Ru2Hg2O7 pyrochlore: calculated and measured properties

Lattice constant a. Measurements give 10.199 Å (cubic pyrochlore, 300 K, powder XRD) and 10.201 Å (293 K, diffraction). Calculations give 10.29 Å with PBE.

Volume. Experiment gives 12.06 Å³/atom (293 K, diffraction). Calculations give 12.39 Å³/atom with PBE, 12.68 Å³/atom with MACE-MPA-0 (machine-learned potential), 11.82 Å³/atom with HSE06+D3, 12.15 Å³/atom with r²SCAN and 12.03 Å³/atom with r²SCAN+rVV10.

Néel temperature. Measurements give 108 K (from the heat capacity) and 107 K (pyrochlore, coincides with metal-insulator transition). Calculations give 40 K with r²SCAN.